DFT results

| formula | symmetry | system | theory | remark | result | measured |
|---|---|---|---|---|---|---|
| hexagonal Au4 In1 | #187 | - | GGA-PBEsol | - | heat of formation 0.02 eV/atom | - |
| fluorite calcium fluoride | - | +1% uniaxial strain along [001] | GW (G₀W₀@PBE) | - | calculated band gap 10.35 eV | unstrained CaF2 (Fm-3m): band gap 12.0 eV (approximate value) |
| orthorhombic As2 In3 P1 | #44 | - | GFN1-xTB (tight binding) | - | elastic-constant Debye temperature TD 199.3 K | - |
| antiferrodistortive STO | - | +3% shear strain between [110] and [001] | GGA-PBEsol | - | CBM effective mass 0.60 m₀ | unstrained SrTiO3 (I4/mcm): electron mass 1.5 m_e (single crystal, quantum oscillations) |
| rhombohedral sodium indate | #166 | -2% uniaxial strain along [11-20] | GGA-PBEsol | - | calculated direct band gap 2.053 eV | NaInO2 (R-3m): optical gap 3.85 eV (from a Tauc plot, at an unstated temperature, by diffuse reflectance, on a powder) |
| hexagonal tin carbide | #186 | -1.5% uniaxial strain along [1-100] | GGA-PBEsol | - | directionally averaged hole effective mass (harmonic mean) 0.218 m₀; strain-induced change in total energy 2.764 meV atom⁻¹; σ (uniaxial, tension positive) -3.520 GPa | - |
| hexagonal Mo1 S4 W1 | #187 | +1.5% uniaxial strain along [0001] | r2SCAN+D3(BJ) | - | lattice parameter a 3.167 Å; lattice parameter c 12.54 Å; density 6.217 g/cm³; mean nearest-neighbour (NN) spacing 2.403 Å; shortest S–X distance (X in the first shell) 2.401 Å; maximum distance from S to its first-shell neighbors 2.406 Å | - |
| hexagonal Lu2 Sc2 Si3 | #187 | at 6 GPa | WC | - | electronic DOS in a window of about ±0.2 eV centered on the Fermi energy 0.607 states/eV per atom | - |
| 2H-tungsten diselenide | #194 | - | GLLB-SC | - | CBM effective mass 0.46 m₀ | - |
| cubic cadmium phosphide | #224 | - | r²SCAN | - | heat of formation 0.07 eV/atom | Cd3P2 (P42/nmc): formation enthalpy -24 kcal/mol |
| CsNiW2O8 | P-3m1 | - | r²SCAN | - | maximum site-projected spin moment 1.990 μ_B | - |
| Nb1 Se4 W1 | - | sheet, +1% biaxial strain in its plane | r²SCAN | - | E_vac − EF 5.52 eV | - |
| CaZrMn2Co2 | Imm2 | - | r²SCAN | doubtful: it relaxed to a cell whose proportions differ from the given one's by over 8% | electronic DOS in a window of about ±0.2 eV centered on the Fermi energy 0.545 states/eV per atom; spin polarisation near the Fermi level -48.04 %; maximum site-projected spin moment 3.433 μ_B | - |
| cubic Fe1 Pt1 | #221 | - | GGA-PBE | not the ground state | electronic DOS in a window of about ±0.2 eV centered on the Fermi energy 1.362 states/eV per atom; avg. Fermi velocity vF 3.176 10⁵ m/s; spin polarisation near the Fermi level -80.02 %; maximum site-projected spin moment 3.041 μ_B | Fe1 Pt1 (P4/mmm): ordered moment 2.8 μB (for Fe) |
| Cu3TeS3Cl | R3m | - | PET-OMat-S (machine-learned potential) | - | cell volume per atom 20.4 Å³ per atom | volume 20.34 Å³/atom (293 K, diffraction) |
| chalcopyrite copper indium diselenide | - | +1.5% biaxial strain in the (001) plane | GGA-PBEsol | - | cell volume per atom 24.4 Å³ per atom | unstrained CuInSe2 (I-42d): volume 24.24 Å³/atom (diffraction) |